DFT results

Within MACE-MPA-0 (machine-learned potential), AgInAsCl (R3m) (remark: without LO-TO splitting) is found to have a highest Γ-point phonon frequency of 219 cm^-1. titania (P3221) (+1.6% (0001) biaxial strain) was studied in GFN1-xTB (tight binding) (remark: without LO-TO splitting), where its highest Γ-point phonon frequency equals 825 cm^-1. Measurements on unstrained TiO2 (rutile, P42/mnm) find a highest zone-centre phonon of 826 cm⁻¹ (B2g, highest Raman-active mode). alpha-Sn (Fd-3m) was studied in DFT (LDA) (remark: without LO-TO splitting), where its highest Γ-point phonon frequency equals 189 cm^-1. Experiment gives Sn (alpha-Sn, diamond structure, Fd-3m) a highest zone-centre phonon of 197 cm⁻¹ (film, Raman spectroscopy). Within SevenNet-0 (machine-learned potential), Ge5PbSi4 (I-4m2) (remark: without LO-TO splitting) is found to have a highest Γ-point phonon frequency of 343 cm^-1. Within PBE+D3(BJ), AlInNSb (P3m1) (remark: without LO-TO splitting) is found to have a highest Γ-point phonon frequency of 655 cm^-1. Within SevenNet-0+D3(BJ) (machine-learned potential), PtSe4Zr (P2/m) ([001], [010] shear strain component = +2.25%) (remark: without LO-TO splitting) is found to have a highest Γ-point phonon frequency of 206 cm^-1. Sc3TaO7 (Cmmm) was studied in MACE-MPA-0+D3(BJ) (machine-learned potential) (remark: without LO-TO splitting), where its highest Γ-point phonon frequency equals 907 cm^-1. LuNaSe2 (R-3m) (in the unit cell of NaLuS2) was studied in DFT-PBE (remark: without LO-TO splitting), where its highest Γ-point phonon frequency equals 217 cm^-1.